DFT results

## BaRu4B4 (P42/n)
r2SCAN results
remark: metallic, and in good metals electrons carry most of the heat
B/G: 2.33
P-wave velocity VP: 6.30 km/s
shear-wave speed cs: 3.29 km/s
average sound velocity: 3.68 km/s
Debye temperature TD: 465 K
lower limit of lattice thermal conductivity: 1.3 W/(m K)

## tetragonal BaNi2As2 (I4/mmm)
r2SCAN results
remark: metallic, and in good metals electrons carry most of the heat
B/G: 2.45
P-wave velocity VP: 4.03 km/s
shear-wave speed cs: 2.07 km/s
average sound velocity: 2.32 km/s
Debye temperature TD: 254 K
lower limit of lattice thermal conductivity: 0.61 W/(m K)
observed: BaNi2As2 (C2/m): Debye temperature = 250 K (from the low-temperature heat capacity)

## C18H16MnN5O4 (P-1)
r2SCAN+rVV10 results
B/G: 2.11
P-wave velocity VP: 3.92 km/s
shear-wave speed cs: 2.11 km/s
average sound velocity: 2.36 km/s
Debye temperature TD: 333 K
lower limit of lattice thermal conductivity: 1.0 W/(m K)

## C8H8ClN3S (P-1)
r2SCAN+rVV10 results
B/G: 2.17
P-wave velocity VP: 3.90 km/s
shear-wave speed cs: 2.08 km/s
average sound velocity: 2.33 km/s
Debye temperature TD: 314 K
lower limit of lattice thermal conductivity: 0.92 W/(m K)

## Mo4MnSi3 (I4/mcm)
r2SCAN results
remark: metallic, and in good metals electrons carry most of the heat
B/G: 1.82
P-wave velocity VP: 7.11 km/s
shear-wave speed cs: 4.01 km/s
average sound velocity: 4.46 km/s
Debye temperature TD: 553 K
lower limit of lattice thermal conductivity: 1.5 W/(m K)

## β-CrPO4 (Cmcm)
r2SCAN+U results
B/G: 1.50
P-wave velocity VP: 8.00 km/s
shear-wave speed cs: 4.75 km/s
average sound velocity: 5.26 km/s
Debye temperature TD: 720 K
lower limit of lattice thermal conductivity: 2.1 W/(m K)

## Bi4Ru2O11 (P-1)
r2SCAN results
B/G: 2.13
P-wave velocity VP: 4.51 km/s
shear-wave speed cs: 2.42 km/s
average sound velocity: 2.70 km/s
Debye temperature TD: 335 K
lower limit of lattice thermal conductivity: 0.90 W/(m K)

## Ba3SrZn2W2O12 (R3m)
r2SCAN results
B/G: 2.25
P-wave velocity VP: 5.55 km/s
shear-wave speed cs: 2.94 km/s
average sound velocity: 3.28 km/s
Debye temperature TD: 413 K
lower limit of lattice thermal conductivity: 1.1 W/(m K)

## K6Na3GaSb4 (P63/mmc)
r2SCAN+rVV10 results
B/G: 1.60
P-wave velocity VP: 3.43 km/s
shear-wave speed cs: 2.00 km/s
average sound velocity: 2.22 km/s
Debye temperature TD: 206 K
lower limit of lattice thermal conductivity: 0.40 W/(m K)

## Sm3Co2Ge4 (C2/m)
r2SCAN results
remark: metallic, and in good metals electrons carry most of the heat
B/G: 1.64
P-wave velocity VP: 4.55 km/s
shear-wave speed cs: 2.64 km/s
average sound velocity: 2.93 km/s
Debye temperature TD: 322 K
lower limit of lattice thermal conductivity: 0.75 W/(m K)

## cerium(III) vanadium(III) oxide (P21/c)
r2SCAN+U results
B/G: 2.11
P-wave velocity VP: 6.69 km/s
shear-wave speed cs: 3.61 km/s
average sound velocity: 4.03 km/s
Debye temperature TD: 523 K
lower limit of lattice thermal conductivity: 1.5 W/(m K)

## Ca3La3YS8 (R-3m)
r2SCAN+rVV10 results
remark: metallic, and in good metals electrons carry most of the heat
B/G: 1.68
P-wave velocity VP: 5.43 km/s
shear-wave speed cs: 3.13 km/s
average sound velocity: 3.47 km/s
Debye temperature TD: 352 K
lower limit of lattice thermal conductivity: 0.75 W/(m K)

## Sc3BBi (Pm-3m)
r2SCAN results
remark: metallic, and in good metals electrons carry most of the heat
B/G: 1.23
P-wave velocity VP: 5.46 km/s
shear-wave speed cs: 3.41 km/s
average sound velocity: 3.76 km/s
Debye temperature TD: 409 K
lower limit of lattice thermal conductivity: 0.91 W/(m K)

## RbAuBr2Cl (C2/m)
r2SCAN+rVV10 results
B/G: 3.30
P-wave velocity VP: 2.33 km/s
shear-wave speed cs: 1.08 km/s
average sound velocity: 1.22 km/s
Debye temperature TD: 116 K
lower limit of lattice thermal conductivity: 0.25 W/(m K)

## C14H16CoN6O4S2 (P-1)
r2SCAN+rVV10 results
B/G: 2.00
P-wave velocity VP: 3.85 km/s
shear-wave speed cs: 2.11 km/s
average sound velocity: 2.35 km/s
Debye temperature TD: 322 K
lower limit of lattice thermal conductivity: 0.95 W/(m K)

## Ca4In3Ge (Pmm2)
r2SCAN results
remark: metallic, and in good metals electrons carry most of the heat
B/G: 1.76
P-wave velocity VP: 4.06 km/s
shear-wave speed cs: 2.31 km/s
average sound velocity: 2.56 km/s
Debye temperature TD: 248 K
lower limit of lattice thermal conductivity: 0.51 W/(m K)

## FeRu5Al6 (Immm)
r2SCAN results
remark: metallic, and in good metals electrons carry most of the heat
B/G: 1.69
P-wave velocity VP: 6.92 km/s
shear-wave speed cs: 3.98 km/s
average sound velocity: 4.42 km/s
Debye temperature TD: 555 K
lower limit of lattice thermal conductivity: 1.5 W/(m K)

## Ba5P4 (Pnma)
r2SCAN+rVV10 results
B/G: 1.93
P-wave velocity VP: 3.67 km/s
shear-wave speed cs: 2.03 km/s
average sound velocity: 2.26 km/s
Debye temperature TD: 212 K
lower limit of lattice thermal conductivity: 0.42 W/(m K)

## Cu2MgMnS4 (I-42m)
r2SCAN results
remark: metallic, and in good metals electrons carry most of the heat
B/G: 3.94
P-wave velocity VP: 5.13 km/s
shear-wave speed cs: 2.23 km/s
average sound velocity: 2.52 km/s
Debye temperature TD: 280 K
lower limit of lattice thermal conductivity: 0.74 W/(m K)

## Sc6BS5 (C2/m)
r2SCAN results
remark: metallic, and in good metals electrons carry most of the heat
B/G: 1.42
P-wave velocity VP: 7.49 km/s
shear-wave speed cs: 4.51 km/s
average sound velocity: 4.99 km/s
Debye temperature TD: 574 K
lower limit of lattice thermal conductivity: 1.4 W/(m K)

## Y3Ru4Ge13 (Pm-3n)
r2SCAN results
remark: metallic, and in good metals electrons carry most of the heat
B/G: 1.92
P-wave velocity VP: 5.25 km/s
shear-wave speed cs: 2.91 km/s
average sound velocity: 3.24 km/s
Debye temperature TD: 367 K
lower limit of lattice thermal conductivity: 0.89 W/(m K)
observed: Debye temperature = 223 K (cubic Pm3n, single crystal, calorimetric)

## Sr2FeN2 (P-1)
r2SCAN results
B/G: 2.21
P-wave velocity VP: 5.04 km/s
shear-wave speed cs: 2.68 km/s
average sound velocity: 2.99 km/s
Debye temperature TD: 337 K
lower limit of lattice thermal conductivity: 0.83 W/(m K)

## PZT 50/50 (Cm)
r2SCAN results
B/G: 2.97
P-wave velocity VP: 4.66 km/s
shear-wave speed cs: 2.25 km/s
average sound velocity: 2.52 km/s
Debye temperature TD: 313 K
lower limit of lattice thermal conductivity: 0.88 W/(m K)

## KNaSe (Pnma)
r2SCAN+rVV10 results
B/G: 1.66
P-wave velocity VP: 3.99 km/s
shear-wave speed cs: 2.31 km/s
average sound velocity: 2.56 km/s
Debye temperature TD: 253 K
lower limit of lattice thermal conductivity: 0.53 W/(m K)